Simulation summary

Formula  Space group  Case  Theory  Remark  Result  experiment
SrLi2GeS2Se2  C2  +2% biaxial strain in the (001) plane  RS-DDH  -  theoretical minimum direct band gap 3.026 eV  -
Ba2BiTaO6  C2/m  -  r2SCAN-L  -  theoretical minimum direct band gap 2.746 eV  Ba2BiTaO6 (R-3): band gap 3.2 eV (film, 40 nm, optical absorption)
Ba2ZrHfO6  P4/mmm  -  evGW@r2SCAN  -  theoretical minimum direct band gap 5.441 eV  -
SnSSe  I4_1md  -  DFT (r2SCAN)  -  theoretical minimum direct band gap 1.055 eV  -
Mg2CdZn2O5  R-3m  +1.5% uniaxial strain along [1-100]  DD-r2SCANH  -  theoretical minimum direct band gap 3.967 eV  -
Cs2KCoH6  Fm-3m  -  r2SCAN+SOC  -  theoretical minimum direct band gap 2.205 eV  -
NaIn2GaI4  P2/m  +1.5% uniaxial strain along [001], other dimensions held  hybrid DFT (HSE06)  -  theoretical minimum direct band gap 1.980 eV  -
GeSi7  Amm2  -  DFT (PBEsol)  -  theoretical minimum direct band gap 0.520 eV  -
RbAsCl3F  P1  -  r2SCAN0  -  theoretical minimum direct band gap 5.795 eV  -
Ge3P4  P-43m  -  DFT (LDA)  doubtful: the gap is so narrow that the bands may be crossed or inverted  theoretical minimum direct band gap 0.204 eV  -
ScAlN2  P2/m  -  DFT (PBEsol)  -  theoretical minimum direct band gap 0.647 eV  -
cristobalite-type BAsO4  -  -  rSCAN  -  theoretical minimum direct band gap 5.809 eV  -
SrZnP  C2/m  -  LDA (VWN)  -  theoretical minimum direct band gap 0.924 eV  -
HfGeO4  Pmn2_1  on the lattice of HfZrO4  hybrid DFT (HSE06)  -  theoretical minimum direct band gap 2.830 eV  -
LiCdPTe4  I-4  -2.4% uniaxial strain along [110], other dimensions held  DFT (LDA)  -  theoretical minimum direct band gap 0.847 eV  -
CaZnHf2O6  Imm2  -  hybrid DFT (HSE06)  -  theoretical minimum direct band gap 5.036 eV; harmonic mean of the directional hole effective masses 1.232 m₀  -